Calculated properties

## Sr$_2$Mo$_2$O$_5$ in Cmcm
DFT (r2SCAN) results
heat of formation: -2.49 eV/atom

## Ru$_2$CuSn in P3
DFT (r2SCAN) results
heat of formation: 0.03 eV/atom

## Bi$_2$SnTe$_5$ in C2
r2SCAN+rVV10 results
heat of formation: -0.24 eV/atom

## CsMnIrH$_6$ in P312
DFT (r2SCAN) results
heat of formation: -0.31 eV/atom

## orthorhombic TlFeO(CO₃) in Pca2₁
r2SCAN+U results
heat of formation: -1.46 eV/atom

## SrTeSe$_2$ in Aea2
r2SCAN+rVV10 results
heat of formation: -1.13 eV/atom

## Ag2AlSn3Ge3 in Pmma
DFT (r2SCAN) results
heat of formation: 0.04 eV/atom

## Sc$_6$Hf$_2$H$_{15}$ in Imm2
DFT (r2SCAN) results
heat of formation: -0.70 eV/atom

## BeSn$_2$N$_2$ in P2$_1$
r2SCAN+rVV10 results
heat of formation: -0.24 eV/atom

## Sc$_4$CoRu$_7$Sb$_4$ in P-43m
DFT (r2SCAN) results
heat of formation: -0.61 eV/atom

## Sr$_3$AlWN$_5$ in C2/c
DFT (r2SCAN) results
heat of formation: -1.23 eV/atom

## Cu$_3$MoO$_3$ in Pmma
DFT (r2SCAN) results
heat of formation: -1.14 eV/atom

## NaMoRe$_2$O$_6$ in P-1
DFT (r2SCAN) results
heat of formation: -1.80 eV/atom

## Ag$_5$Au$_3$Si$_2$ in P2$_1$/m
DFT (r2SCAN) results
heat of formation: -0.02 eV/atom

## monoclinic zirconium dioxide in P2$_1$/c
r2SCAN+U results
heat of formation: -3.84 eV/atom
measured: formation enthalpy = -1097 kJ/mol (298 K, NIST-JANAF thermochemical tables)

## CdGaMoO$_4$ in R3m
r2SCAN+U results
heat of formation: -1.80 eV/atom

## FeSbO$_3$ in Pnma
r2SCAN+U results
heat of formation: -1.42 eV/atom

## SrYSnSb$_3$ in P-3m1
r2SCAN+rVV10 results
heat of formation: -0.86 eV/atom

## Sc$_2$WTe$_5$ in P1
r2SCAN+rVV10 results
heat of formation: -0.92 eV/atom

## GeMoO4 in Amm2
DFT (r2SCAN) results
heat of formation: -1.79 eV/atom

## MnAlSi$_2$ in Cmcm
DFT (r2SCAN) results
heat of formation: 0.05 eV/atom

## Cu2Zn2O3 in C2
DFT (r2SCAN) results
heat of formation: -1.02 eV/atom

## Hf5MnSb3 in P63/mcm
DFT (r2SCAN) results
heat of formation: -0.42 eV/atom

## TiPtCu$_2$ in P4$_2$/mnm
DFT (r2SCAN) results
heat of formation: -0.54 eV/atom